Within r²SCAN, monoclinic Fe6CoNi5 (P2/m, No. 10) (external pressure of 9 GPa) is found to have an electronic density of states near the Fermi level (within about 0.4 eV) of 0.628 states/eV per atom, a DOS spin polarization near EF of -57.42 % and a highest spin moment of any atom of 2.786 μB. orthorhombic Sr2CaMgCl8 (Cmmm, No. 65) (+1% (100) biaxial strain) was studied in TM, where its calculated min. direct gap equals 4.903 eV. Measurements on C10H7N3 (P-1) find a volume of 10.36 Å³/atom (114 K, diffraction). triclinic C10H7N3 (P-1, No. 2) was studied in rVV10 (remark: doubtful: the cell isn't fully relaxed), where its volume per atom equals 10.1 Å3/atom. Ti2CoMg (F-43m) (on the lattice of Mn2CoMg) was studied in GGA-PBEsol, where its net magnetization equals 0.27 μB per atom. Within r2SCAN+rVV10, monoclinic C4H4N6S2 (C2/c, No. 15) (external pressure of 8 GPa) (remark: doubtful) is found to have a CBM effective mass of 2.72 mₑ. Within B1WC, rhombohedral TiSHCl (R3m, No. 160) (-1.6% (0001) biaxial strain) is found to have a calculated energy band gap of 2.28 eV. orthorhombic MnFe2Sn3 (Cmmm, No. 65) was studied in r²SCAN, where its net magnetization equals 1.28 μB per atom. Within PET-MAD-S 1.6 (machine-learned potential), trigonal Sn6SiC (P3m1, No. 156) is found to have a stiffness matrix element C44 of 19.79 GPa, a νH of 0.316, an empirically estimated Vickers hardness of 3.207 GPa, a longitudinal acoustic velocity (polycrystalline average) of 3.777 km/s, a polycrystalline transverse sound velocity of 1.961 km/s and a θD^el of 214.5 K.